compound & space group & functional & remark & result & experiment \\
\hline
CaMnO12P4 & No. 15 & r2SCAN+U & - & largest atomic magnetic moment 4.25 Bohr magnetons; saturation magnetization 0.00 T; energetic preference for ferromagnetism over the lowest-lying alternative ordering -2 meV per magnetic atom & - \\
GdCu16Cd7InSn7Te24S8 & Cm & r2SCAN+rVV10 & the magnetic order is undecided & largest atomic magnetic moment 6.96 Bohr magnetons; saturation magnetization 0.05 T; energetic preference for ferromagnetism over the lowest-lying alternative ordering 0.0 meV per magnetic atom & - \\
Mn3Ga2C & P4132 & r2SCAN meta-GGA & - & largest atomic magnetic moment 2.76 Bohr magnetons; saturation magnetization 0.00 T; abs((N_↑ − N_↓)/(N_↑ + N_↓)) at E_F 0.00 %; energetic preference for ferromagnetism over the lowest-lying alternative ordering -35 meV per magnetic atom & - \\
Ca5N3 & No. 12 & r2SCAN+rVV10 & the magnetic order is undecided & largest atomic magnetic moment 0.06 Bohr magnetons; saturation magnetization 0.03 T; abs((N_↑ − N_↓)/(N_↑ + N_↓)) at E_F 14 % & - \\
Sc3ZrC3 & I4132 & DFT (PBEsol) & the magnetic order is undecided & largest atomic magnetic moment 0.06 Bohr magnetons; saturation magnetization 0.10 T; abs((N_↑ − N_↓)/(N_↑ + N_↓)) at E_F 36 % & - \\
Al2Au14Ni43 & No. 147 & r2SCAN meta-GGA & the magnetic order is undecided & largest atomic magnetic moment 0.87 Bohr magnetons; saturation magnetization 0.46 T; abs((N_↑ − N_↓)/(N_↑ + N_↓)) at E_F 62 %; energetic preference for ferromagnetism over the lowest-lying alternative ordering 0.0 meV per magnetic atom & - \\
Ba2CuO6U & No. 87 & r2SCAN meta-GGA & - & largest atomic magnetic moment 0.64 Bohr magnetons; saturation magnetization 0.00 T; energetic preference for ferromagnetism over the lowest-lying alternative ordering -2 meV per magnetic atom & - \\
GaO32Ti15 & No. 6 & r2SCAN+U & the magnetic order is undecided & largest atomic magnetic moment 0.62 Bohr magnetons; saturation magnetization 0.02 T; energetic preference for ferromagnetism over the lowest-lying alternative ordering 0.0 meV per magnetic atom & - \\
Ca8Cu7F32Pb & No. 65 & HSE06 hybrid DFT & the magnetic order is undecided & largest atomic magnetic moment 0.82 Bohr magnetons; saturation magnetization 0.02 T; energetic preference for ferromagnetism over the lowest-lying alternative ordering 0.0 meV per magnetic atom & - \\
HfLu3O12V4 & No. 6 & r2SCAN meta-GGA & - & largest atomic magnetic moment 1.74 Bohr magnetons; saturation magnetization 0.00 T; abs((N_↑ − N_↓)/(N_↑ + N_↓)) at E_F 0.00 % & - \\
Hf16Mg15N32W & No. 25 & r2SCAN meta-GGA & - & largest atomic magnetic moment 1.01 Bohr magnetons; saturation magnetization 0.02 T; energetic preference for ferromagnetism over the lowest-lying alternative ordering 70 meV per magnetic atom & - \\
Co2FeSi & Cmcm & r2SCAN meta-GGA & - & largest atomic magnetic moment 3.12 Bohr magnetons; saturation magnetization 1.57 T; abs((N_↑ − N_↓)/(N_↑ + N_↓)) at E_F 26 %; energetic preference for ferromagnetism over the lowest-lying alternative ordering 134 meV per magnetic atom & Co2FeSi (L21, Fm-3m): saturation magnetisation = 1.508 T; Co2FeSi (L2_1 full Heusler, Fm-3m): ordered moment = 2.6 μB (for Fe, 300 K, XMCD at L2) \\
BaCo5F24Mn3Pb3 & No. 1 & HSE06 hybrid DFT & - & largest atomic magnetic moment 4.25 Bohr magnetons; saturation magnetization 0.08 T; energetic preference for ferromagnetism over the lowest-lying alternative ordering -27 meV per magnetic atom & - \\
O9V4 & No. 12 & r2SCAN+U & the magnetic order is undecided & largest atomic magnetic moment 0.68 Bohr magnetons; saturation magnetization 0.13 T; energetic preference for ferromagnetism over the lowest-lying alternative ordering -1 meV per magnetic atom & - \\
Na7Nb2O9 & No. 2 & r2SCAN meta-GGA & the magnetic order is undecided & largest atomic magnetic moment 0.86 Bohr magnetons; saturation magnetization 0.05 T; energetic preference for ferromagnetism over the lowest-lying alternative ordering -0.2 meV per magnetic atom & - \\
CoMn3MoN5 & No. 62 & r2SCAN meta-GGA & - & largest atomic magnetic moment 3.30 Bohr magnetons; saturation magnetization 0.00 T; abs((N_↑ − N_↓)/(N_↑ + N_↓)) at E_F 0.00 %; energetic preference for ferromagnetism over the lowest-lying alternative ordering -102 meV per magnetic atom & - \\
Ti3CrC4 & C2/m & r2SCAN meta-GGA & the magnetic order is undecided & largest atomic magnetic moment 1.72 Bohr magnetons; saturation magnetization 0.26 T; abs((N_↑ − N_↓)/(N_↑ + N_↓)) at E_F 48 %; energetic preference for ferromagnetism over the lowest-lying alternative ordering -2.4 meV per magnetic atom & - \\
BCo3Ga & No. 221 & r2SCAN meta-GGA & - & largest atomic magnetic moment 1.08 Bohr magnetons; saturation magnetization 0.00 T; abs((N_↑ − N_↓)/(N_↑ + N_↓)) at E_F 0.00 %; energetic preference for ferromagnetism over the lowest-lying alternative ordering -7 meV per magnetic atom & - \\
Cu3NdNi4O12 & No. 204 & r2SCAN meta-GGA & 4f moments left out & largest atomic magnetic moment 0.92 Bohr magnetons; saturation magnetization 0.25 T; abs((N_↑ − N_↓)/(N_↑ + N_↓)) at E_F 100 %; energetic preference for ferromagnetism over the lowest-lying alternative ordering 19 meV per magnetic atom & - \\
CuV3N2 & P-6m2 & r2SCAN meta-GGA & - & largest atomic magnetic moment 0.88 Bohr magnetons; saturation magnetization 0.00 T; abs((N_↑ − N_↓)/(N_↑ + N_↓)) at E_F 0.00 %; energetic preference for ferromagnetism over the lowest-lying alternative ordering -24 meV per magnetic atom & - \\
BaCo2P4 & No. 139 & r2SCAN meta-GGA & the magnetic order is undecided & largest atomic magnetic moment 0.64 Bohr magnetons; saturation magnetization 0.00 T; abs((N_↑ − N_↓)/(N_↑ + N_↓)) at E_F 0.00 %; energetic preference for ferromagnetism over the lowest-lying alternative ordering -3.4 meV per magnetic atom & - \\
Fe5Pd3 & P-1 & r2SCAN meta-GGA & - & largest atomic magnetic moment 3.14 Bohr magnetons; saturation magnetization 1.73 T; abs((N_↑ − N_↓)/(N_↑ + N_↓)) at E_F 63 %; energetic preference for ferromagnetism over the lowest-lying alternative ordering 28.4 meV per magnetic atom & - \\
Ga2MnNi12Sb & No. 139 & r2SCAN meta-GGA & - & largest atomic magnetic moment 3.61 Bohr magnetons; saturation magnetization 0.50 T; abs((N_↑ − N_↓)/(N_↑ + N_↓)) at E_F 45 %; energetic preference for ferromagnetism over the lowest-lying alternative ordering 265 meV per magnetic atom & - \\
LuFe2SiC & Cmcm & r2SCAN meta-GGA & - & largest atomic magnetic moment 1.73 Bohr magnetons; saturation magnetization 0.00 T; abs((N_↑ − N_↓)/(N_↑ + N_↓)) at E_F 0.00 %; energetic preference for ferromagnetism over the lowest-lying alternative ordering -99 meV per magnetic atom & - \\
Ca5O13V3 & No. 176 & r2SCANh & - & largest atomic magnetic moment 0.89 Bohr magnetons; saturation magnetization 0.00 T; energetic preference for ferromagnetism over the lowest-lying alternative ordering -12 meV per magnetic atom & - \\
CoSSe & No. 198 & r2SCAN meta-GGA & - & largest atomic magnetic moment 1.08 Bohr magnetons; saturation magnetization 0.25 T; abs((N_↑ − N_↓)/(N_↑ + N_↓)) at E_F 100 %; energetic preference for ferromagnetism over the lowest-lying alternative ordering 87 meV per magnetic atom & - \\
Co2Pt3 & No. 166 & r2SCAN meta-GGA & - & largest atomic magnetic moment 2.14 Bohr magnetons; saturation magnetization 0.00 T; abs((N_↑ − N_↓)/(N_↑ + N_↓)) at E_F 0.00 %; energetic preference for ferromagnetism over the lowest-lying alternative ordering -8 meV per magnetic atom & - \\
AsMoO5 & No. 85 & r2SCAN+U & - & largest atomic magnetic moment 0.42 Bohr magnetons; saturation magnetization 0.00 T; energetic preference for ferromagnetism over the lowest-lying alternative ordering -1 meV per magnetic atom & - \\
Ti15Sn4TcO40 & P-1 & r2SCAN meta-GGA & - & largest atomic magnetic moment 1.66 Bohr magnetons; saturation magnetization 0.00 T; energetic preference for ferromagnetism over the lowest-lying alternative ordering -5 meV per magnetic atom & - \\
TaIrGe & P-62m & r2SCAN meta-GGA & the magnetic order is undecided & largest atomic magnetic moment 0.07 Bohr magnetons; saturation magnetization 0.04 T; abs((N_↑ − N_↓)/(N_↑ + N_↓)) at E_F 57 %; energetic preference for ferromagnetism over the lowest-lying alternative ordering 1 meV per magnetic atom & - \\
AlO3Ti & No. 5 & r2SCAN+U & the magnetic order is undecided & largest atomic magnetic moment 0.70 Bohr magnetons; saturation magnetization 0.22 T; energetic preference for ferromagnetism over the lowest-lying alternative ordering 0.0 meV per magnetic atom & - \\
Lu3O24SiV7W & No. 1 & HSE06 hybrid DFT & the magnetic order is undecided & largest atomic magnetic moment 0.74 Bohr magnetons; saturation magnetization 0.17 T; energetic preference for ferromagnetism over the lowest-lying alternative ordering 0.0 meV per magnetic atom & - \\